crystal & symmetry & system & theory & remark & volume [Å³/atom] & lab value \\
\hline
corundum-type Ta$_2$Mg$_4$O$_9$ & - & -0.75% biaxial strain parallel to (0001) & DFT (PBEsol) & - & 10.7 & unstrained Ta2Mg4O9 (P-3c1): volume = 10.82 Å³/atom (diffraction) \\
AuW$_4$GeC$_2$ & P$\bar{6}$m2 & - & DFT (r2SCAN) & - & 13.6 & - \\
ordered Cs$_{0.25}$Rb$_{0.25}$K$_{0.5}$CaBi & I4mm & - & hybrid DFT (HSE06) & - & 43.0 & - \\
Pt2In & P63/mmc & - & WC & - & 16.9 & - \\
PtPdV6Si4 & Pm & -3% uniaxial strain along [010] & hybrid DFT (HSE06) & - & 13.3 & - \\
CdSn$_3$S$_4$ & Pm$\bar{3}$m & -2.4% biaxial strain parallel to (001) & DFT (LDA) & - & 21.2 & - \\
MoWRuO$_8$ & Cm & -1.5% biaxial strain parallel to (100) & DFT (PBEsol) & - & 12.9 & - \\
AlGa$_4$BN$_6$ & P3m1 & - & DFT (r2SCAN) & - & 10.4 & - \\
GaSF & P3m1 & at 2 GPa & r2SCAN+D3(BJ) & - & 18.2 & - \\
CS$_2$ (carbon disulfide) & Pbcn & - & SevenNet-l3i5+D3(BJ) (machine-learned potential) & - & 26.7 & - \\
wurtzite indium antimonide & - & - & HSE12s & - & 34.9 & InSb (F-43m): volume = 34.12 Å³/atom (diffraction) \\
Sn$_2$CuAg$_2$Pt & Immm & - & SevenNet-l3i5 (machine-learned potential) & - & 19.3 & - \\
β-arsenic telluride & - & +0.75% biaxial strain parallel to (0001) & PET-OMat-S+D3(BJ) (machine-learned potential) & - & 27.3 & unstrained As2Te3 (C2/m): volume = 28.35 Å³/atom (300 K, diffraction) \\
Zn$_6$MgSe$_5$Te$_2$ & R3m & +0.8% biaxial strain parallel to (0001) & DFT (r2SCAN) & - & 25.2 & - \\
ordered Hf$_{0.25}$Ti$_{0.75}$O$_2$ & R$\bar{3}$m & - & MACE-MPA-0 (machine-learned potential) & - & 9.8 & - \\
AgBaOH & P4/nmm & - & DFT (r2SCAN) & - & 16.1 & - \\
Ga7NP3As3 & R3m & - & GFN1-xTB (tight binding) & - & 21.7 & - \\
vacancy-ordered double perovskite rubidium hexachloroplatinate & - & +1% biaxial strain parallel to (001) & r2SCAN+D3(BJ)-ATM & - & 27.1 & unstrained Rb2PtCl6 (Fm-3m): volume = 26.82 Å³/atom (diffraction) \\
C$_{14}$H$_{24}$Pb$_2$ & C2/m & - & PET-MAD-S 1.6+D3(BJ) (machine-learned potential) & - & 11.1 & - \\
PdCrP & P$\bar{6}$2m & magnetic configuration: parallel & DFT (PBEsol) & - & 13.6 & - \\
Al$_4$CO$_4$ (aluminum tetraoxycarbide) & Cmc2$_1$ & - & hybrid DFT (HSE06) & - & 12.4 & volume = 12.46 Å³/atom (diffraction) \\
ordered Ag$_2$Ga$_{2.5}$Al$_{0.5}$ & P4/mmm & - & DFT (r2SCAN) & - & 16.9 & - \\
RuCo2CuAl4 & I4/mmm & +1.5% biaxial strain in the (001) plane & PET-OMat-S (machine-learned potential) & - & 12.6 & - \\
MoSn3Te8 & P3m1 & - & rev-vdW-DF2 & - & 30.4 & - \\
PuSb (plutonium monoantimonide) & Fm$\bar{3}$m & +1.5% biaxial strain parallel to (001) & DFT (r2SCAN) & - & 32.5 & unstrained PuSb (Fm-3m): volume = 30.39 Å³/atom (diffraction) \\
SiH4 & C2/c & - & PBEsol+D3 & doubtful: it relaxed to a cell whose proportions differ from the given one's by over 8% & 11.1 & - \\
In3B2SbAs4 & Imm2 & -3.6% uniaxial strain along [100] & DFT (r2SCAN) & - & 22.7 & - \\
Mg$_5$Cd$_2$S$_7$ & R3m & - & DFT (r2SCAN) & - & 23.4 & - \\
Mg$_3$PN$_3$ & P6$_3$/mmc & at 6 GPa & PET-OMAD-S+D3(BJ) (machine-learned potential) & - & 12.1 & - \\
CdAs$_2$ (cadmium diarsenide) & I4$_1$22 & -1.6% biaxial strain parallel to (100) & hybrid DFT (HSE06) & - & 25.2 & - \\
Zr6C3N2 & C2/m & - & MACE-MPA-0 (machine-learned potential) & - & 13.9 & - \\
MgBeSnPbAs4 & C2 & I-4 order & DFT (PBEsol) & - & 25.2 & - \\